DFT results

Formula & Symmetry & Case & measured & Method & Remark & Result \\
\hline
TiTa & P4/nmm & - & - & DFT (r2SCAN) & - & density of states N(E) averaged over approximately E_F ± 0.2 eV 1.735 states/eV per atom; average Fermi velocity 3.408 10⁵ m/s \\
tetragonal HfTaC₂ & #129 & - & - & hybrid DFT (HSE06) & - & density of states N(E) averaged over approximately E_F ± 0.2 eV 0.217 states/eV per atom \\
orthorhombic ScZr₂Co(100) slab & #62 & slab thickness = 9.2 Å & - & DFT (r2SCAN) & - & density of states N(E) averaged over approximately E_F ± 0.2 eV 1.266 states/eV per atom \\
orthorhombic TiIr₅(100) slab & #65 & slab thickness = 7.6 Å & - & r2SCAN+SOC & - & density of states N(E) averaged over approximately E_F ± 0.2 eV 1.010 states/eV per atom \\
hexagonal Zr₃Pt₂PdZn₃ & #189 & - & - & r2SCAN+SOC & - & density of states N(E) averaged over approximately E_F ± 0.2 eV 0.577 states/eV per atom \\
monoclinic Hf₂ZrSe₄Te₂ & #8 & - & - & rev-vdW-DF2 & - & density of states N(E) averaged over approximately E_F ± 0.2 eV 0.167 states/eV per atom \\
tetragonal CoPt₃ & #123 & - & CoPt3 (Pm-3m): ordered moment = 1.64 μB (for Co, polarized neutron diffraction) & DFT-LDA & - & density of states N(E) averaged over approximately E_F ± 0.2 eV 1.198 states/eV per atom; average Fermi velocity 3.656 10⁵ m/s; spin polarisation near the Fermi level -17.10 %; largest atomic spin magnetic moment 1.913 μB \\
CsCo2S2 & I4/mmm & (100) surface, 3.7 Å film & - & DFT (r2SCAN) & - & density of states N(E) averaged over approximately E_F ± 0.2 eV 0.714 states/eV per atom; spin polarisation near the Fermi level -55.18 %; largest atomic spin magnetic moment 1.289 μB \\
La2Au4Ag3 & Fmmm & - & - & HSE12 & - & density of states N(E) averaged over approximately E_F ± 0.2 eV 0.414 states/eV per atom \\
orthorhombic Sc₅Rh₆Ga(001) slab & #71 & slab thickness = 20.0 Å & - & DFT (r2SCAN) & - & density of states N(E) averaged over approximately E_F ± 0.2 eV 0.461 states/eV per atom \\
monoclinic Y₃Cu₂Zn₄(001) slab & #12 & slab thickness = 7.6 Å & - & HSE03 & - & density of states N(E) averaged over approximately E_F ± 0.2 eV 0.855 states/eV per atom \\
Pt5Cu & Cmmm & - & - & DFT (r2SCAN) & - & density of states N(E) averaged over approximately E_F ± 0.2 eV 0.957 states/eV per atom \\
YZnGa₃ & - & film with its surfaces parallel to the (100) planes, ≈8 Å thick, Ga → Al substitution at the outermost Ga sites & - & HSEsol & doubtful & density of states N(E) averaged over approximately E_F ± 0.2 eV 0.257 states/eV per atom \\
tetragonal Ti₂WNi(110) slab & #123 & slab thickness = 4.4 Å & - & DFT-LDA & doubtful & density of states N(E) averaged over approximately E_F ± 0.2 eV 1.206 states/eV per atom \\
rhombohedral IrRh₂In₄ & #166 & - & - & r2SCAN+SOC & - & density of states N(E) averaged over approximately E_F ± 0.2 eV 0.498 states/eV per atom \\
tetragonal Co₂Ni₃ & #139 & - & - & DFT (PBEsol) & - & density of states N(E) averaged over approximately E_F ± 0.2 eV 1.022 states/eV per atom; spin polarisation near the Fermi level -69.52 %; largest atomic spin magnetic moment 1.721 μB \\